| formula | space group | system | method | remark | result | experiment |
|---|---|---|---|---|---|---|
| AuPt2 | - | (0001) surface slab, film thickness ~14 Å, {111}-oriented with respect to the parent cubic axes, Ni in place of the outermost Pt | r²SCAN+SOC | - | calculated bandgap energy 0.00 eV | - |
| PbZnBa | No. 194 | copper-on-zinc substitution (Cu_{Zn}), site fraction 1/8 | WC | doubtful: it includes the strain energy of another functional's geometry | substitution energy 0.42 eV | - |
| (001)-oriented Zn6Cu5 surface | No. 71 | d_slab = 11.3 Å | PBEsol+D3 | - | electronic density of states near the Fermi level (within about 0.2 eV) 0.282 states/eV per atom | - |
| NbAu | Cmme | (100) surface, 3.6 Å film | SevenNet-l3i5 (machine-learned potential) | doubtful | surface energy per unit area 1.08 J/m2 | - |
| AuAg2Ca3PSb2 | No. 38 | - | PET-OMat-S (machine-learned potential) | - | average volume per atom 23.7 A^3/atom | - |
| CoMnVS4 | Cm | - | PET-OMat-S (machine-learned potential) | - | isotropic shear modulus μ (Hill approximation) 72.23 GPa; Hill Young's modulus EH 174.2 GPa; highest phonon frequency at q = 0 for the cell used in the calculation 429.1 cm-1; ΔE_mix vs. C2/m CoV2S4 and C2/m CoMn2S4 -11.26 meV/atom; Hill-averaged Poisson ratio 0.206; polycrystalline P-wave velocity 6.308 km s⁻¹ | - |
| Zr2Ti2As4Te3Se | C2 | - | GGA-PBEsol | - | average volume per atom 20.3 A^3/atom | - |
| (0001)-oriented ZrCaO3 surface | No. 148 | d_slab = 10.1 Å | r²SCAN | - | surface energy per unit area 0.99 J/m2 | - |
| AlRuU | No. 189 | neutral aluminum-on-ruthenium antisite defect (Al_{Ru}) (next to 6 Al and 3 U), supercell size: 27 atoms, reference: pure elements | r²SCAN | doubtful: it includes the strain energy of another functional's geometry | defect formation enthalpy ΔHf 1.03 eV | - |
| alpha-IrV | - | - | HISS | - | electronic density of states near the Fermi level (within about 0.4 eV) 0.127 states/eV per atom | - |
| BiInS | - | tellurium-on-sulfur substitution (Te_{S}) in a sheet, site fraction 1/12 | PBEsol+D3(BJ) | - | calculated max. energy gap near EF 1.323 eV; calculated HOMO-LUMO gap 1.323 eV | - |
| (010)-oriented GaIn4P4As surface | No. 44 | d_slab = 6.2 Å | r²SCAN | - | valence band maximum below the vacuum level 5.23 eV | - |
| Cu2TaTi3 | No. 123 | - | HSE | doubtful: this method may have relaxed the cell to another structure than the given one | average volume per atom 15.6 A^3/atom | - |
| (11-20)-oriented In4HgAs4Se surface | No. 160 | d_slab = 4.3 Å | GGA-PBEsol | - | electron affinity χ 3.67 eV | - |
| AlGa4N2P3 | No. 160 | silicon-on-gallium substitution (Si_{Ga}) (site 3 of 4), site fraction 1/12 | PET-OMat-S (machine-learned potential) | - | substitution energy 0.20 eV | - |
| NiTeO4 | Imma | neutral Li interstitial, 24-atom cell, from the pure elements | HSE | not the ground state; doubtful: it includes the strain energy of another functional's geometry | defect formation enthalpy ΔHf -2.59 eV | - |
| SrB2S4 | No. 10 | oxygen-on-sulfur substitution (O_{S}) (site 2 of 2), site fraction 1/16 | HSE | - | substitution energy -2.34 eV | - |
| AlZnLa | No. 44 | - | r²SCAN | - | average volume per atom 23.0 A^3/atom | - |
| Al3GaN4 | No. 160 | arsenic-on-nitrogen substitution (As_{N}) (site 6 of 8), 4.17% As doping | r²SCANh | - | calculated max. energy gap near EF 3.203 eV; calculated HOMO-LUMO gap 3.203 eV | Al0.75Ga0.25N (alloy, wurtzite, P63mc): band gap = 5.25 eV (film, 300 K, deep-UV photoluminescence) |
| TiAg2Al9 | P4/mmm | neutral Ag vacancy, 48-atom cell, from the pure elements | HSE | doubtful: it includes the strain energy of another functional's geometry | defect formation enthalpy ΔHf 0.03 eV | - |
| (10-10)-oriented Ni3Co8Fe surface | No. 162 | d_slab = 7.4 Å | HSE | doubtful: the run may have ended in a false, metastable or unconverged electronic or spin state | electronic density of states near the Fermi level (within about 0.2 eV) 0.202 states/eV per atom; spin polarization around the Fermi energy 14.80 % | - |
| α-MgLiN | No. 216 | neutral nitrogen vacancy (V_{N}), periodic cell with 48 atoms | r²SCAN | - | average outward relaxation of the first-neighbor shell around the defect 0.093 Å; largest host-atom relaxation distance 0.132 Å | - |
| AlGaNiRu | No. 47 | silicon-on-aluminum substitution (Si_{Al}), site fraction 1/8 | r²SCAN | - | substitution energy 0.69 eV | - |
| WMoV2O10 | No. 81 | - | GGA-PBEsol | - | ΔHf -2.20 eV atom⁻¹ | - |
| Hf3Ge2 | P4/mbm | Cd substituting for Hf (4-fold site), 1 in 18 | GGA-PBEsol | - | electronic density of states near the Fermi level (within about 0.4 eV) 0.546 states/eV per atom | - |
| Ti3IrO | Cmcm | (110) surface, 11.4 Å film | r²SCAN | - | average nearest-neighbor distance 2.164 Å; film thickness (nucleus to nucleus) 10.51 Å; minimum interatomic distance 1.977 Å | - |
| ZnSn3Cd2O6 | No. 8 | neutral cadmium vacancy (V_{Cd}) (4-fold site), supercell size: 24 atoms, reference: pure elements | LDA | - | defect formation enthalpy ΔHf 2.38 eV | - |
| GeBiSbTe4 | No. 6 | two-dimensional structure, 1 layer thick | MS1 | doubtful | electron affinity χ 4.78 eV | - |
| Sr2CaI6 | C2/m | sheet, 1 layer | HSE06+D3 | - | calculated bandgap energy 5.23 eV | - |
| Ga5AlAs6 | P31m | neutral As vacancy (site 1 of 3), 36-atom cell | r²SCAN | - | average outward relaxation of the first-neighbor shell around the defect -0.228 Å; largest host-atom relaxation distance 0.369 Å | - |
| PtPd2Cu | Cmcm | - | GGA-PBEsol | - | electronic density of states near the Fermi level (within about 0.2 eV) 1.498 states/eV per atom; isotropic shear modulus μ (Hill approximation) 60.79 GPa; Hill Young's modulus EH 166.6 GPa; Hill-averaged Poisson ratio 0.370; polycrystalline P-wave velocity 4.588 km s⁻¹; transverse acoustic velocity vT in polycrystalline form 2.083 km s⁻¹ | - |
| (10-10)-oriented Al6FeSi2 surface | No. 189 | d_slab = 5.8 Å | BEEF-vdW | - | electron work function 4.36 eV | - |